DFT results

GGA-PBEsol gives ZrTiSi$_4$ (zirconium titanium silicide) (F222, no. 22) (at 2.5 GPa) an electronic density of states near the Fermi level (within about 0.2 eV) of 0.358 states/eV per atom.

GGA-PBE predicts that Cs2CuScI6 (Fm-3m) (on the lattice of Cs2CuAlI6) has a mean NN distance of 3.110 angstrom and a ⟨d$_{NN}$⟩ (Sc site, 6-fold coordination) of 2.895 angstrom.

PET-OMat-S (machine-learned potential) gives intermetallic MnCo (Pm$\bar{3}$m, no. 221) (-1.5% biaxial strain in the (111) plane) a ΔE vs. the undeformed cell of 6.077 meV per atom and a mean in-plane stress (negative in compression) of -5.819 GPa.

GGA-PBE gives IrMoO5 (Amm2) (+1.6% biaxial strain in the (001) plane) a theoretical band-gap energy of 0.00 eV.

EAM (force field) gives intermetallic TiPt$_2$Pd (P4mm, no. 99) an elastic tensor component C$_{44}$ of 59.56 GPa, a ν$_H$ of 0.390, a longitudinal wave velocity of the polycrystalline aggregate of 4.130 km/s, an isotropic aggregate V$_S$ of 1.752 km/s and a θ$_D$^el of 236.1 K.

MACE-MPA-0 (machine-learned potential) gives BaZnSe$_2$ (barium zinc selenide) (R$\bar{3}$m, no. 166) (at 6 GPa) a cell volume per atom of 24.7 Å3/atom.

PET-MAD-S 1.6 (machine-learned potential) predicts that Al$_4$Br$_7$ (aluminum bromide) (R$\bar{3}$m, no. 166) has a formation enthalpy of -0.86 eV atom⁻¹.

PBE+D3(BJ) predicts that rock-salt BiSe has a cell volume per atom of 28.0 Å3/atom. Measurements on it find a volume of 26.87 Å³/atom (diffraction).

MS2 predicts that intermetallic Ag$_2$NiSn (Fm$\bar{3}$m, no. 225) (on the lattice of Cu2NiSn) has a net magnetization of 0.00 Bohr magnetons per atom.

GGA-PBE predicts that SrPbTi$_2$O$_6$ (strontium lead titanium oxide) (I4mm, no. 107) has a lowest zone-center optical phonon frequency (negative if imaginary) of 74.93 cm^-1, a mean clamped-ion dielectric constant of 6.281, a long-wavelength refractive index n$_∞$ averaged over polarisation directions of 2.506 and a refractive index difference n$_e$ − n$_o$ of -0.149. Measurements on Pb0.5Sr0.5TiO3 (alloy) find a refractive index of 2.27 (film, at 532 nm).

GGA-PBE gives PbSiGe$_2$ (P3m1, no. 156) (+1.6% biaxial strain in the (0001) plane) an a-axis length of 4.287 angstrom, a lattice constant c of 21.04 angstrom, a density of 5.661 g/cc, a mean NN distance of 2.562 angstrom, a minimum first-shell coordination distance d$_{min}$ of Ge of 2.418 angstrom and a first-shell Ge bond distance (max.) of 2.794 angstrom.

rev-vdW-DF2 gives TiSi$_2$O$_6$ (C2, no. 5) (on the lattice of SnSi2O6) a theoretical band-gap energy of 4.37 eV.